{"compound": "AlB2-type TiB2", "space_group": "P6/mmm", "method": "r2SCAN", "DOS near EF (about ±0.2 eV) [states/eV per atom]": 0.124, "ħω_p (directional average) [eV]": 3.709, "unscreened plasma energy in the basal plane [eV]": 3.800, "ωp ∥ c [eV]": 3.520, "product of resistivity and electron mean free path, averaged over directions [10⁻¹⁶ Ω m²]": 22.80, "ab-plane ρ × λ [10⁻¹⁶ Ω m²]": 20.97}
{"compound": "vacancy-ordered double perovskite rubidium hexachlorostannate(IV)", "method": "PBEsol", "modulus of rigidity (Hill average) [GPa]": 7.03, "modulus of elasticity (Hill average) [GPa]": 17.88, "elastic tensor component C11 [GPa]": 19.97, "elastic tensor component C12 [GPa]": 9.63, "elastic tensor component C44 [GPa]": 8.64}
{"compound": "titanium monoaluminide", "space_group": "Pnma", "system": "in the TiSi lattice", "method": "PBE", "theoretical bandgap [eV]": 0.00, "observed": "unstrained TiAl (P4/mmm): band gap = 0 eV (metallic, no gap)"}
{"compound": "TaNbWC3", "space_group": "I4mm", "method": "r2SCAN", "unit-cell parameter a [Å]": 3.137, "c-axis lattice parameter [Å]": 13.35, "ρ [g/cm3]": 12.49, "average nearest-neighbor distance [Å]": 2.191}
{"compound": "MgAg2In", "space_group": "Fm-3m", "method": "PET-OMAD-S (machine-learned potential)", "remark": "without LO-TO splitting", "maximum zone-center phonon frequency (no LO-TO splitting) [1/cm]": 203}
{"compound": "AlIn", "space_group": "Fd-3m", "method": "PBE", "DOS near EF (about ±0.2 eV) [states/eV per atom]": 0.477}
{"compound": "L12 Pd3La", "space_group": "Pm-3m", "system": "biaxial ε∥ = -1.2%, (001) plane", "method": "PBE", "mean Fermi velocity ⟨vF⟩ [10⁵ m/s]": 7.319}
{"compound": "AlB2N2P", "space_group": "I-4m2", "system": "(001) plane strained biaxially by +2.4%, remaining dimensions unchanged", "method": "PET-MAD-S 1.6 (machine-learned potential)", "strain energy Es [meV/atom]": 14.88, "mean in-plane normal stress in the tension-positive convention [GPa]": 10.12}
{"compound": "Ta2VCN2", "space_group": "P3m1", "method": "PBEsol", "ρ [g/cm3]": 12.36, "average nearest-neighbor distance [Å]": 2.156, "unit-cell parameter a [Å]": 2.902, "c-axis lattice parameter [Å]": 8.342, "mean bond length between the V site and its 6 nearest neighbours [Å]": 2.123}
{"compound": "antifluorite disodium telluride", "method": "PBEsol", "lowest ω_opt(Γ) (< 0 if imaginary) [1/cm]": 139.0, "orientation-averaged phonon thermal conductivity at 300 K [W/(m K)]": 3.623, "average lattice thermal conductivity of the isotopically pure crystal at 300 K [W/(m K)]": 3.658}
{"compound": "VTi2CN2", "space_group": "I4mm", "method": "SevenNet-l3i5 (machine-learned potential)", "remark": "without LO-TO splitting", "maximum zone-center phonon frequency (no LO-TO splitting) [1/cm]": 687}
{"compound": "zinc-blende CdTe", "space_group": "F-43m", "system": "+1% biaxial strain in the (001) plane", "method": "PBEsol", "hole effective mass (harmonic mean over directions) [m0]": 0.128, "strain energy Es [meV/atom]": 0.734, "mean in-plane normal stress in the tension-positive convention [GPa]": 0.395, "observed": "unstrained CdTe (F-43m): hole mass = 0.72 mₑ (of the heavy hole)"}
{"compound": "NaCl-type calcium monosulfide", "system": "biaxial ε∥ = -0.75%, (001) plane", "method": "PET-OMAD-S+D3(BJ) (machine-learned potential)", "atomic volume [Å3/atom]": 21.2, "observed": "unstrained CaS (Fm-3m): volume = 23.03 Å³/atom (diffraction)"}
{"compound": "B1 barium monotelluride", "system": "biaxial ε∥ = +1%, (110) plane", "method": "LDA", "atomic volume [Å3/atom]": 41.1, "observed": "unstrained BaTe (Fm-3m): volume = 42.62 Å³/atom (diffraction)"}
{"compound": "antifluorite Li2Se", "space_group": "Fm-3m", "system": "+2% biaxial strain in the (111) plane", "method": "PET-OMat-S (machine-learned potential)", "strain energy Es [meV/atom]": 3.294, "mean in-plane normal stress in the tension-positive convention [GPa]": 1.351}
{"compound": "ZnBeSeTe", "space_group": "P3m1", "system": "biaxial ε∥ = -1%, (0001) plane", "method": "PBE", "theoretical bandgap [eV]": 1.47}